Calculated properties

| compound | space group | case | method | remark | result | experimental value |
|---|---|---|---|---|---|---|
| orthorhombic FeSe₂ | - | - | revTPSS | - | unit-cell edge length a 4.758 Å; b 5.723 Å; c-axis length 3.556 Å | a = 4.8 Å (oP6, on the paper's own axes) |
| B27-TiB | - | - | optB88-vdW | - | net magnetic moment μ 0.00 Bohr magnetons per atom | - |
| La3Se4 | I-43d | - | LAK | - | net magnetic moment μ 0.10 Bohr magnetons per atom | - |
| HgCl₂ | Pnma, No. 62 | using the r2SCAN-rVV10 relaxed structure | G0W0@r²SCAN | - | computed energy gap 5.22 eV | band gap = 4.4 eV |
| tetragonal Mn₂Sb | P4/nmm, No. 129 | - | SCAN | - | average volume per atom 18.1 A^3/atom | volume = 18.17 Å³/atom (diffraction) |
| PbSiO₃ | P2/c, No. 13 | - | r²SCAN+rVV10 | - | unit-cell edge length a 11.153 Å; b 7.001 Å; c-axis length 12.904 Å; unit-cell angle β 119.65 degrees | a = 11.195, b = 7.037 Å (single crystal, single-crystal X-ray diffraction, on the paper's own axes) |
| calcite-type FeBO₃ | R3̄c, No. 167 | - | r²SCAN+U | in its own antiferromagnetic order | net magnetic moment μ 0.00 Bohr magnetons per atom | - |
| HoPt₃ | Pm3̄m, No. 221 | - | r²SCANh | - | unit-cell edge length a 4.066 Å | a = 4.058 Å (diffraction) |
| cubic SrF₂ | - | - | LAK | - | long-wavelength transverse optical (TO) phonon frequency 240 cm-1 | zone-centre TO phonon = 219 cm⁻¹ (fluorite, 298 K) |
| half-Heusler LaPdBi | - | - | MS2 | - | average volume per atom 26.9 A^3/atom | - |
| Co₂MnSn | Fm3̄m, No. 225 | - | vdW-DF3-opt2 | - | site-resolved spin magnetic moment of Co 0.99 μB; site-resolved spin magnetic moment of Mn 3.11 μB | ordered moment = 0.75 μB (L2_1, for Co), ordered moment = 3.6 μB (L2_1, for Mn) |
| Ca₄Al₆WO₁₆ | I4̄3m, No. 217 | - | SCAN | - | average volume per atom 15.1 A^3/atom | volume = 14.85 Å³/atom (diffraction) |
| perovskite MgNi₃C | - | - | rev-vdW-DF2 | - | sound velocity, longitudinal 6.28 km/s; transverse speed of sound 2.93 km/s; θ_Debye 428 K | Debye temperature = 287 K (cubic antiperovskite, ceramic, calorimetric, specific heat at 8 T) |
| kesterite Cu2ZnGeS4 | I-4 | - | revPBE+D3 | - | unit-cell edge length a 5.258 Å; c-axis length 10.449 Å | a = 5.342, c = 10.51 Å (X-ray diffraction) |
| rhombohedral Bi₂Te₃ | R3̄m, No. 166 | - | r2SCAN meta-GGA | - | unit-cell edge length a 4.415 Å; c-axis length 32.854 Å | a = 4.38 Å (trigonal) |
| ZnWO4 | P2/c | - | PBE+D3 | the highest of several in any direction | zone-centre longitudinal optic mode frequency 869 cm-1 | - |
| α-SnSe | Pnma | - | vdW-DF3-opt2 | - | enthalpy of formation -0.47 eV per atom | formation enthalpy = -88.7 kJ/mol (298.15 K) |
| cubic CsPbCl3 | Pm-3m | - | BLYP | - | average volume per atom 39.9 A^3/atom | volume = 35.22 Å³/atom (diffraction) |
| B19 TiPd | Pmma | - | r²SCAN+D4 | - | unit-cell edge length a 4.495 Å; b 2.833 Å; c-axis length 4.846 Å | a = 4.55 Å (powder, X-ray diffraction, on the paper's own axes) |
| tetragonal TlSe | - | - | r²SCANh | - | unit-cell edge length a 8.137 Å; c-axis length 7.060 Å | a = 8.04, c = 7.01 Å (TlSe type) |
| Mn₃Sn | P6₃/mmc, No. 194 | - | optB86b-vdW | - | aggregate shear modulus 55.3 GPa; isotropic modulus of elasticity E 144 GPa; effective isotropic Poisson ratio 0.305; elastic stiffness constant C11 226 GPa; elastic stiffness constant C12 89.7 GPa; elastic stiffness constant C13 59.3 GPa | C13 = 18.1 GPa (hexagonal kagome, antiferromagnetic, single crystal, 300 K, resonant ultrasound spectroscopy) |
| Ni₃Sn₄ | C2/m, No. 12 | - | rVV10 | - | unit-cell edge length a 12.409 Å; b 4.138 Å; c-axis length 5.314 Å; unit-cell angle β 105.07 degrees | a = 12.214, b = 4.06, c = 5.219 Å (diffraction, on the paper's own axes) |
| ZnAs2 | P21/c | - | HSEsol | - | computed minimum direct energy gap 0.88 eV | band gap = 1.05 eV (monoclinic, exciton optical spectroscopy) |
| Tl₆SI₄ | P4/mnc, No. 128 | using the r2SCAN-rVV10 relaxed structure | r²SCANh | - | computed energy gap 2.22 eV | band gap = 2.04 eV (direct) |
| filled skutterudite PrFe₄P₁₂ | - | - | LAK | 4f moments left out | site-resolved spin magnetic moment of Fe 0.18 μB | - |
| Ba₂BiInSe₅ | Cmc2₁, No. 36 | - | B3LYP | - | average volume per atom 32.9 A^3/atom | volume = 30.29 Å³/atom (293 K, diffraction) |
| InSb₂S₄Cl | C2/m, No. 12 | - | r²SCAN0 | - | computed energy gap 3.05 eV | band gap = 1.8 eV (UV-vis diffuse reflectance) |
| rutile SnO₂ | - | - | r2SCAN meta-GGA | - | high-frequency dielectric constant 4.12 | electronic permittivity = 3.92 (rutile, low temperature) |
| SnP₂S₆ | R3, No. 146 | using the r2SCAN-rVV10 relaxed structure | G0W0@r²SCAN | - | computed minimum direct energy gap 2.67 eV | - |
| HgF | I4/mmm, No. 139 | - | revPBE | - | enthalpy of formation -1.07 eV per atom | formation enthalpy = -485 kJ/mol for Hg2F2 (298 K) |
| CaMgSi | Pnma | - | r²SCAN+D4 | - | computed energy gap 0.15 eV | band gap = 0.26 eV (photoemission) |
| layered LiCoO₂ | - | - | DFT-LDA | - | average volume per atom 7.6 A^3/atom | volume = 8.04 Å³/atom (298 K, diffraction) |